Calculated properties

[r2SCAN] GdH2O2Cl [P21/m, monoclinic]: largest atomic spin magnetic moment = 6.946 μB
[PBEsol+U] PuO2 (plutonium oxide) [Fm-3m, cubic]: largest atomic spin magnetic moment = 4.350 μB
[PBEsol] BaDy2NiO5 (barium dysprosium nickel oxide) [Immm, orthorhombic], (100) surface, 5.6 Å thick film: largest atomic spin magnetic moment = 4.946 μB
[r2SCAN] KCoCl3 (potassium cobalt chloride), film, in (10-10) orientation,, ≈12-Å-thick layer with the outermost K substituted by Na, indices in the ordered crystal's lattice basis (remark: doubtful: the run may have ended in a false, metastable or unconverged electronic or spin state): largest atomic spin magnetic moment = 2.581 μB
[mBEEF] CsHSe [R3m, rhombohedral], antimony-on-selenium substitution, 1 out of 16 (remark: doubtful: the result may have an error that comes from the set-up or the analysis): largest atomic spin magnetic moment = 0.327 μB
[r2SCAN] Ba2CrO3F [P4/nmm], (100) surface, 5.9 Å film: largest atomic spin magnetic moment = 2.455 μB
[HSE06] Cr5Te6Se2 [C2/m, monoclinic]: largest atomic spin magnetic moment = 3.423 μB
[mBJ] NiC2N2S2 [C2/m]: largest atomic spin magnetic moment = 1.641 μB; vs expt.: ordered moment = 1.75 μB (for Ni, at 1.5 K, by neutron diffraction, on a powder)
[HSE06] inverse Heusler Fe2CoSi [F-43m, cubic], nickel-on-cobalt substitution, 1 out of 8: largest atomic spin magnetic moment = 3.064 μB
[PBEsol] FrMnBr3 [P63/mmc] (remark: not the ground state): largest atomic spin magnetic moment = 4.460 μB
[vdW-DF-C09] MoMnF5 (molybdenum manganese fluoride) [C2/c, monoclinic]: largest atomic spin magnetic moment = 4.535 μB
[HSEsol] Mg2CoAs2O8 [P-1, triclinic]: largest atomic spin magnetic moment = 2.710 μB
[HSE06] MnAu3, (0001) film, about 9 Å thick, with Pt for the outermost Au: largest atomic spin magnetic moment = 4.585 μB
[HSE06] Zr-Fe-Co compound Zr5Fe4Co [P4/mmm, tetragonal], (110) surface, 6.6 Å thick film: largest atomic spin magnetic moment = 2.921 μB
[HSE12s] TiCl3 (titanium chloride) [C2/c, monoclinic]: largest atomic spin magnetic moment = 0.867 μB
[TASK] CsInVCl6 [P312], (11-20) surface, 13.0 Å film (remark: not the ground state): largest atomic spin magnetic moment = 2.741 μB
[PBEsol] cubic Cs2AgFeCl6(110), 7.1 Å thick film (remark: not the ground state): largest atomic spin magnetic moment = 3.775 μB
[r2SCAN+D3(BJ)] ordered TiBr0.5I2.5 [Amm2, orthorhombic], chlorine-on-iodine substitution (site 3 of 3), 1 out of 20: largest atomic spin magnetic moment = 0.936 μB
[mBEEF] Sc3InAl2N6 (scandium indium aluminum nitride) [Pmmm, orthorhombic], mercury-on-aluminum substitution, 1 out of 8: largest atomic spin magnetic moment = 0.150 μB
[r2SCAN+D4] Bi4CN35 [P1]: largest atomic spin magnetic moment = 0.245 μB
[r2SCAN+rVV10] CsCrVCl6 (cesium chromium vanadium chloride) [P312, trigonal]: largest atomic spin magnetic moment = 2.957 μB
[r2SCAN+rVV10] CsNa2Bi [R-3m], neutral Bi vacancy, 32-atom cell: largest atomic spin magnetic moment = 0.021 μB
[HSE06] TlMnCl3 (thallium manganese chloride) [Pnma, orthorhombic], (001) surface, 21.7 Å thick film: largest atomic spin magnetic moment = 4.593 μB
[HISS] zircon TbVO4: largest atomic spin magnetic moment = 5.915 μB